formula, space group, system, observed, method, volume [Å³/atom]
InB3P4, "R3m, no. 160", 3 GPa, -, DFT-PBE, 14.2
GeSn2N4, "I-42d, no. 122", 16 GPa, -, DFT (LDA), 11.5
Mo2F5, "C2/c, no. 15", -, -, DFT-PBEsol, 12.2
Fe5CoNi4, "P2/m, no. 10", -, -, PET-OMat-S (machine-learned potential), 11.2
CuGaI4, "I-4, no. 82", -, volume 35.91 Å³/atom (diffraction), DFT-PBE, 41.9
titanium(IV) oxide (TiO2), "P3121, no. 152", -, TiO2 (P42/mnm): volume 10.39 Å³/atom (diffraction), DFT-PBE, 20.2
HgZn4S3Se2, "Cm, no. 8", (0001) plane strained biaxially by -1%, -, DFT-PBEsol, 21.3
Tl2Te5, I4/m, -, -, DFT-PBEsol, 33.5
BAl5N5P, P3m1, -, -, DFT (LDA), 10.6
PbZnTe2, "I4/mcm, no. 140", -, -, DFT-PBEsol, 26.8
CdHg3Zn2O6, P3m1, at 3 GPa, -, BLYP, 16.2
AuZr2, I4/mmm, -, volume 20.52 Å³/atom (diffraction), DFT (r2SCAN), 21.1
CdZn3O4, "Cm, no. 8", "P1 ordered phase, 46% dissimilar pairs", -, SevenNet-0+D3(BJ) (machine-learned potential), 13.2
cobalt disilicide (CoSi2), "P6/mmm, no. 191", -, CoSi2 (Fm-3m): volume 12.87 Å³/atom (diffraction), PET-OMat-S (machine-learned potential), 12.8
magnesium carbonate (MgCO3), "Pnma, no. 62", -, MgCO3 (R-3c): volume 9.31 Å³/atom (diffraction), PET-OMAD-S (machine-learned potential), 9.6
hexagonal disodium carbonate, -, (0001) plane strained biaxially by +1.5%, "unstrained Na2CO3 (C2/m): volume 11.56 Å³/atom (295 K, diffraction)", PET-OMAD-S (machine-learned potential), 12.5